Computed values

Be6TeO5 [P31m] / DFT-LDA (remark: doubtful: the cell and its end members may not have kept one structure) / BeO–BeTe mixing energy (P63mc endmembers as reference) 393.9 meV per atom
MgPb₂SnSe₄ [C2/m], at 1 GPa / PET-OMat-S (machine-learned potential) / atomic volume 26.7 Å³/atom
Se₄I₄Br₃Cl [P1] / HSE06+D3(BJ) / atomic volume 34.7 Å³/atom
chalcopyrite AgAlS2 [I-42d], +2.4% biaxial strain in the (001) plane / DFT (PBEsol) / calculated minimum vertical band gap 1.814 eV; vs lab value: unstrained AgAlS2 (I-42d): band gap = 3.13 eV (single crystal, room-temperature gap)
trigonal lithium hexafluorozirconate / MS0 / heat of formation -3.49 eV atom⁻¹
TiWP [Pmmn] / MACE-MPA-0 (machine-learned potential) / bulk modulus 256 GPa
K₂ThCu₂S₄ [C2/m], at 1.5 GPa / HISS / atomic volume 22.6 Å³/atom
TiNbGe [I4/mmm] / HSE06 hybrid DFT (remark: doubtful: it includes the strain energy of another functional's geometry) / energy per atom referenced to the P-62m structure 64.54 meV per atom
L12 TiPd₃ [Pm-3m], (001)-plane biaxial strain: +1% / MEAM (force field) / softest optical mode frequency at q = 0 (negative if unstable) 127.1 cm⁻¹
ScLaNi₄ [F-43m] / DFT (PBEsol) / softest optical mode frequency at q = 0 (negative if unstable) 116.5 cm⁻¹ / EPC constant λ 0.209 / 300 K electron mean free path 6.627 nm
SrRhCl₆ [R-3m] / DFT (PBEsol) / largest on-site spin moment 0.526 Bohr magnetons
Co₃Ni [Pm-3m], at 3 GPa / DFT-LDA / N(E) within ~0.2 eV of E_F 1.073 states/eV per atom / mean magnitude of the group velocity on the Fermi surface 2.881 10⁵ m/s / spin polarization near E_F -66.33 % / largest on-site spin moment 1.584 Bohr magnetons
CsErS₂ [R-3m] / HSEsol / atomic volume 27.7 Å³/atom
LiIrTe2 [R-3m] / DSH / calculated band gap 0.91 eV
Mg₂ZrRh₄In [P4/mmm] / LAK / atomic volume 16.6 Å³/atom
In₂Al₃P₃As₂ [R3m], lattice fixed to that of In₂Ga₃P₃As₂ / HSE06 hybrid DFT / calculated minimum vertical band gap 1.835 eV
Sc₂NiAs [Amm2], (001)-plane biaxial strain: -3% / r2SCAN+rVV10 / N(E) within ~0.2 eV of E_F 0.536 states/eV per atom / mean magnitude of the group velocity on the Fermi surface 3.107 10⁵ m/s
rutile vanadium dioxide [P4₂/mnm], (110)-plane biaxial strain: +0.75% / HSE06 hybrid DFT / largest on-site spin moment 0.896 Bohr magnetons / strain energy E_s 2.297 meV per atom / half-trace of the in-plane stress tensor (compression negative) 4.976 GPa
YbNi₂Si₂ [I4/mmm] / r2SCAN meta-GGA (remark: doubtful: two programs disagree under PBEsol) / N(E) within ~0.2 eV of E_F 1.329 states/eV per atom
SrInP [P3m1] / DFT (PBEsol) / softest optical mode frequency at q = 0 (negative if unstable) 106.4 cm⁻¹
SnSi₄Ge₅ [R3m] / HSE06 hybrid DFT / heat of formation 0.06 eV atom⁻¹
YNiB₂ [Amm2], uniaxial strain ε = +2.25% along [100] / DFT-LDA / atomic volume 13.1 Å³/atom
Mg₃Hf₂ [R-3m] / SevenNet-l3i5 (machine-learned potential) / softest optical mode frequency at q = 0 (negative if unstable) 43.68 cm⁻¹
strontium hexafluoroplumbate [R-3] / SevenNet-l3i5 (machine-learned potential) / atomic volume 14.4 Å³/atom; vs lab value: SrPbF6 (P42/mmc): volume = 15.20 Å³/atom (diffraction)